Ga2AlAs3 (Imm2), uniaxial strain ∥ [010]: +3% / B3LYP / calculated minimum direct energy gap 1.789 eV
ferroelectric LN (R3c) / PET-OMAD-S (machine-learned potential) / compression modulus 111 GPa [experimental value: bulk modulus = 112 GPa]
TaWSi4 (Cmmm) / DFT-PBE / density of states within about 0.2 eV of the Fermi energy 0.235 states/eV per atom
Rh2Co4CuAl7 (Amm2) / MACE-MPA-0 (machine-learned potential) / compression modulus 183 GPa
Pb2HfSnO6 (P4/mmm) / DFT-r2SCAN (remark: doubtful: it includes the strain energy of another functional's geometry) / enthalpy of formation -2.25 eV per atom
Ga3PAsSb (P3m1) / r2SCAN0 / calculated energy gap 1.30 eV
γ-TiCu (P4/nmm) / DFT-PBEsol (remark: doubtful: it includes the strain energy of another functional's geometry) / enthalpy of formation -0.13 eV per atom [experimental value: formation enthalpy = -19.2 kJ/mol, or -0.0995 eV/atom (powder, high-temperature calorimetry)]
GeSi7C8 (R3m) / SevenNet-l3i5 (machine-learned potential) / polycrystalline shear modulus in the Voigt-Reuss-Hill approximation 124.9 GPa / E_Hill 311.5 GPa / elastic stiffness coefficient c11 389.0 GPa / elastic stiffness coefficient c12 143.7 GPa / elastic stiffness coefficient c13 85.07 GPa / elastic stiffness coefficient c33 441.6 GPa
Cs6CoZnCl10 (I-42m), uniaxial strain ∥ [110]: -2.4% / DFT-PBEsol / magnetization M 0.17 μ_B/atom
EuPr2S4 (I-42d) / PBE+U / cell parameter a 8.718 angstrom / c-axis lattice parameter 8.702 angstrom
Al3InP4 (P-43m), +1% (001) biaxial strain, out-of-plane dimension fixed / SevenNet-l3i5 (machine-learned potential) / wavenumber of the lowest-lying optical phonon at the Brillouin zone centre (negative if imaginary) 103.4 cm^-1
SnSi7C8 (R3m), under biaxial strain of +3% in the (0001) plane / PET-OMAD-S (machine-learned potential) / E(ε) − E(0) 29.76 meV per atom / mean biaxial stress (tension positive) 13.55 GPa
YInAlN3 (C2/m) / DFT-PBEsol / calculated energy gap 1.60 eV
GeSnS4, freestanding sheet, same cell size and shape as GeSnSe4 / DFT-PBE / CBM depth below vacuum 5.85 eV
In4Se3S, freestanding sheet / DFT (LDA) (remark: doubtful) / ionization potential (IP) 6.20 eV
Hf2Au (I4/mmm) / DFT-PBE / enthalpy of formation -0.45 eV per atom
PbZnSeTe (P3m1), same cell size and shape as PbCdSeTe / r2SCAN+rVV10 / calculated minimum direct energy gap 1.568 eV
PbCdS2 (Cm), uniaxial strain ∥ [001]: -1.5% / HSE06@PBE / calculated energy gap 1.60 eV
Sc2O3 (R-3c) / MACE-MPA-0 (machine-learned potential) / cell volume per atom 12.0 Å3/atom [experimental value: Sc2O3 (Ia-3): volume = 11.92 Å³/atom (diffraction)]
YRe2SiC (Cmcm), +2% biaxial strain in the (001) plane, other dimensions held / DFT-PBE / density of states within about 0.2 eV of the Fermi energy 0.486 states/eV per atom / mean biaxial stress (tension positive) 8.455 GPa
Al4AsP3 (P-43m) / DFT (LDA) / polycrystalline shear modulus in the Voigt-Reuss-Hill approximation 45.92 GPa / E_Hill 116.9 GPa / elastic stiffness coefficient c11 127.3 GPa / elastic stiffness coefficient c12 65.09 GPa / elastic stiffness coefficient c44 59.63 GPa
Nb3AlC2 (P63/mmc) / DFT-PBE / cell volume per atom 13.5 Å3/atom
Zr4Co7Ge6 (Im-3m) / DFT (LDA) / density of states within about 0.4 eV of the Fermi energy 0.482 states/eV per atom
WC3O8 (C2) / DFT (LDA) / wavenumber of the lowest-lying optical phonon at the Brillouin zone centre (negative if imaginary) 133.5 cm^-1
t-hafnia / PET-OMat-S+D3(BJ) (machine-learned potential) / relative energy vs. the P21/c polymorph 44.64 meV per atom
Sr2RuPbO6 (I4/m) / LDA (VWN) / density of states within about 0.2 eV of the Fermi energy 0.317 states/eV per atom / spin polarization near the Fermi level -80.55 % / max. atomic spin moment m_s 1.330 Bohr magnetons
α-zinc phosphide, under biaxial strain of +1.5% in the (100) plane / PET-OMat-S (machine-learned potential) / E(ε) − E(0) 3.233 meV per atom / mean biaxial stress (tension positive) 1.817 GPa
TaHfC (P3m1) / optB88-vdW (remark: doubtful: it includes the strain energy of another functional's geometry) / enthalpy of formation -0.67 eV per atom
CdZnO2 (Pmc2_1), under biaxial strain of +1.5% in the (010) plane / PBE+D3(BJ) / calculated energy gap 0.18 eV
selenium (P3_121) / PBE+D3 / cell volume per atom 25.7 Å3/atom [experimental value: volume = 27.26 Å³/atom (diffraction)]
InB2N3 (R32) / DFT (LDA) / calculated energy gap 0.00 eV
HfPtS4 (P2/m), uniaxial strain ∥ [001]: +1.6% / PBE+D3(BJ) / electron effective mass m* 0.42 m_0